formula  symmetry  case  method  remark  result  expt.
Be2CuScTe4  #121  -  DFT-r2SCAN  -  static dielectric constant 10.4  -
IrZnCuGa  #216  -  DFT-HSE06  -  lowest optical phonon frequency at Γ (imaginary shown as negative) 115.6 cm-1  -
NiAs-type BaO  #194  -  rigid-ion Morse (force field)  -  atomic volume 20.9 A^3/atom  -
AcRhH6  #166  -3% (0001) biaxial strain, out-of-plane dimension fixed  DFT-PBEsol  -  strain energy 10.16 meV per atom; mean in-plane stress σ∥ (positive = tensile) -6.023 GPa  -
Cd4PbS4Se  #160  -  WC  -  directionally averaged hole effective mass (harmonic mean) 0.403 m₀  -
Au2Se2BrCl  #1  -  DD-RSH-CAM  -  calculated bandgap 1.20 eV  -
Heusler TiFe2Sn  -  -  DFT (LDA)  -  atomic volume 12.9 A^3/atom  volume = 13.96 Å³/atom (diffraction)
Zr5Zn  #189  [1-100], [11-20] shear strain component = +1.5%  r2SCAN+rVV10  -  near-Fermi-level density of states (DOS, window half-width ≈ 0.2 eV) 0.848 states/eV per atom  -
antiperovskite Mg3NBi  -  15 GPa  DFT-r2SCAN  -  cell length a 4.191 angstrom; D_calc 6.675 g/cc; average distance from each atom to its closest neighbor 2.269 angstrom; minimum distance from Bi to its nearest neighbors 2.963 angstrom; largest Bi–ligand distance in the first coordination shell 2.963 angstrom; relative volume change -12.84 %  -
BaHgIn3  #119  -  HISS  -  atomic volume 29.3 A^3/atom  -
TaW2Mo  #71  16 GPa  DFT-PBEsol  -  lowest optical phonon frequency at Γ (imaginary shown as negative) 161.3 cm-1  -
V2CuS4  Imm2  at 20 GPa  DFT-PBEsol  without LO-TO splitting  highest phonon wavenumber at q = 0 (without LO–TO splitting) 520 cm-1  -
ordered In0.5Al0.5Sb  #115  (001)-plane biaxial strain: +2%  r2SCAN+D3(BJ)  -  calculated bandgap 0.86 eV  -
PtNi2Si4  R-3m  at 6 GPa  DFT-PBEsol  without LO-TO splitting  highest phonon wavenumber at q = 0 (without LO–TO splitting) 405 cm-1  -
SnPbGe3Si3  #6  -  WC  -  atomic volume 25.0 A^3/atom  -
Pt5Ga  Cmmm  -  WC  -  near-Fermi-level density of states (DOS, window half-width ≈ 0.2 eV) 0.870 states/eV per atom  -
Rh2CuSn  Fm-3m  on the lattice of Rh2CuGe  DFT (LDA)  -  near-Fermi-level density of states (DOS, window half-width ≈ 0.2 eV) 0.335 states/eV per atom; mean Fermi speed 5.838 10⁵ m/s  -
Na2KPdCl5F  Cm  -  r2SCAN+SOC  -  formation energy per atom -1.60 eV/atom  -
IrRhZnGa  #216  (110)-plane biaxial strain: -1.5%  DFT-r2SCAN  -  D_calc 13.49 g/cc; average distance from each atom to its closest neighbor 2.556 angstrom; minimum distance from Ga to its nearest neighbors 2.555 angstrom; largest Ga–ligand distance in the first coordination shell 2.608 angstrom; out-of-plane strain normal to (110) 1.238 %  -
Sc2O2S  P-3m1  -3% uniaxial strain along [0001]  PET-OMat-S+D3(BJ) (machine-learned potential)  -  average lattice thermal conductivity at 300 K 17.15 W m⁻¹ K⁻¹; lattice thermal conductivity κ⊥ (normal to c) at 300 K 18.43 W m⁻¹ K⁻¹; c-axis lattice thermal conductivity at 300 K 14.60 W m⁻¹ K⁻¹; isotopically pure lattice thermal conductivity κ_pure at 300 K, averaged over x, y and z 17.30 W m⁻¹ K⁻¹  -
V4Mo  #166  12 GPa  DFT-HSE06  -  lowest optical phonon frequency at Γ (imaginary shown as negative) 212.2 cm-1  -
Lu3YO6  #156  -  DFT-PBEsol  -  calculated direct band gap 3.987 eV  -
MoN  #194  (10-10)-plane biaxial strain: +1.2%  LAK  -  calculated bandgap 0.00 eV  unstrained MoN (P63mc): band gap = 0 eV (a metal, no gap)
RbScZnBr6  #149  -  DFT-r2SCAN  -  atomic volume 34.7 A^3/atom  -